Calculated properties

| compound | experiment | method | calculated least direct gap [eV] | calculated band gap with spin-orbit coupling [eV] |
|---|---|---|---|---|
| orthorhombic Cu3AsS4 | smallest direct gap 1.44 eV (optical and photocurrent spectra), band gap 1.36 eV | HSE06 | 0.93 | 0.93 |